{"formula": "InScO3", "sg": "P3m1, #156", "case": "on the lattice of YScO3", "xc": "LAK", "theoretical smallest direct gap [eV]": 2.411}
{"formula": "Hg2TeO3", "sg": "Pma2, #28", "case": "at 1.5 GPa", "xc": "HSE06@PBE", "theoretical smallest direct gap [eV]": 2.680}
{"formula": "In4S3Se3", "sg": "P2/m, #10", "case": "+3% biaxial strain in the (001) plane", "xc": "HSE06+D3(BJ)-ATM", "theoretical smallest direct gap [eV]": 0.888}
{"formula": "LiTaO3", "sg": "R-3c", "xc": "hybrid DFT (HSE06)", "theoretical smallest direct gap [eV]": 4.806, "lab value": "LiTaO3 (R3c): smallest direct gap = 4.9 eV (298 K)"}
{"formula": "Ga2GeSiO7", "sg": "Cm, #8", "xc": "HSE06@PBE", "theoretical smallest direct gap [eV]": 4.600}
{"formula": "GeSi2", "sg": "Cm, #8", "case": "at 2 GPa", "xc": "hybrid DFT (HSE06)", "theoretical smallest direct gap [eV]": 1.095}
{"formula": "ScAgSTe", "sg": "Pmm2", "xc": "hybrid DFT (HSE06)", "theoretical smallest direct gap [eV]": 0.924}
{"formula": "HfSnO4", "sg": "Cmmm, #65", "case": "+0.5% uniaxial strain along [001]", "xc": "DFT-PBEsol", "theoretical smallest direct gap [eV]": 2.057}
{"formula": "CdSnO3", "sg": "R32, #155", "case": "on the lattice of ZnSnO3", "xc": "DFT-PBEsol", "theoretical smallest direct gap [eV]": 1.006, "lab value": "unstrained CdSnO3 (Pnma): optical gap = 3.0 eV (at an unstated temperature)"}
{"formula": "InAlSb2", "sg": "I-42d, #122", "xc": "hybrid DFT (HSE06)", "theoretical smallest direct gap [eV]": 1.236}
{"formula": "Cu2InAlO4", "sg": "C2/m, #12", "case": "+1% uniaxial strain along [100]", "xc": "DFT-PBEsol", "theoretical smallest direct gap [eV]": 1.138}
{"formula": "tetragonal perovskite BaTiO3", "xc": "hybrid DFT (HSE06)", "theoretical smallest direct gap [eV]": 3.738, "lab value": "smallest direct gap = 3.05 eV (tetragonal, single crystal, 298 K, from k^2 extrapolation, optical absorption edge)"}
{"formula": "Ba2ZrTiO6", "sg": "P4/mmm", "xc": "DFT-PBE", "theoretical smallest direct gap [eV]": 2.042}
{"formula": "MgZn5S3Se3", "sg": "P3m1, #156", "xc": "HSE06@PBE", "theoretical smallest direct gap [eV]": 2.441}
{"formula": "Y2ScAsN4", "sg": "Pmm2, #25", "case": "at 4 GPa", "xc": "DFT-PBE", "remark": "doubtful: the gap is so narrow that the bands may be crossed or inverted", "theoretical smallest direct gap [eV]": 0.271}
{"formula": "InGa5Al2N8", "sg": "Cm, #8", "xc": "PBE+D4", "theoretical smallest direct gap [eV]": 1.623}
{"formula": "HgTe", "sg": "P3221, #154", "xc": "DFT-PBE", "theoretical smallest direct gap [eV]": 0.710, "lab value": "HgTe (zincblende, F-43m): band gap = 0.0 eV (298 K, zero-gap, direct)"}
{"formula": "Ga5AlN6", "sg": "P3m1, #156", "xc": "DFT (r2SCAN)", "theoretical smallest direct gap [eV]": 2.615}
{"formula": "AgBr", "sg": "F-43m", "xc": "DFT (LDA)", "theoretical smallest direct gap [eV]": 0.676, "lab value": "AgBr (phase not stated): smallest direct gap = 4.44 eV (4.2 K, exciton peak plus binding energy, optical absorption)"}
{"formula": "TiOF2", "sg": "P4/mmm, #123", "case": "at 4.5 GPa", "xc": "GW (G0W0@LDA)", "theoretical smallest direct gap [eV]": 4.287}
{"formula": "Mg2Cd3Zn3O8", "sg": "P3m1, #156", "case": "-2.4% uniaxial strain along [0001]", "xc": "PBE0@PBE", "theoretical smallest direct gap [eV]": 2.393}
{"formula": "MgCdSn2O6", "sg": "R3, #146", "case": "+4.5% uniaxial strain along [0001]", "xc": "DFT-PBE", "theoretical smallest direct gap [eV]": 1.773}
{"formula": "zinc-blende GaN", "sg": "F-43m, #216", "xc": "PBEsol+D3(BJ)", "theoretical smallest direct gap [eV]": 1.846, "lab value": "band gap = 3.28 eV (zincblende)"}
{"formula": "Na4TiP2O9", "sg": "Cmme, #67", "case": "-1% uniaxial strain along [001]", "xc": "DFT-PBEsol", "theoretical smallest direct gap [eV]": 2.962}